{"compound": "ordered Ba0.25Sr0.75Se0.75Te0.25", "space_group": "Pmmm, #47", "method": "WC", "remark": "doubtful: it includes the strain energy of another functional's geometry", "mixing energy relative to Ba4Se3Te and Sr4Se3Te in the Pmmm structure [meV atom⁻¹]": 4.661}
{"compound": "Bi2Se2Te", "space_group": "R3m", "system": "sheet, 3 layers", "method": "HSE06+D3", "computed band-gap energy [eV]": 0.4, "measured": "bulk Bi2Se2Te (alloy, R-3m): band gap 0.25 eV (ARPES at 10-80 K)"}
{"compound": "AgIn3Sn2S8", "space_group": "R3m", "system": "Bi substituting for Sn (6-fold site), 1 in 4", "method": "HISS", "density of states within about 0.4 eV of the Fermi energy [states/eV per atom]": 0.050}
{"compound": "RhNbO4", "space_group": "P2/c", "method": "HSE", "computed band-gap energy [eV]": 2.0}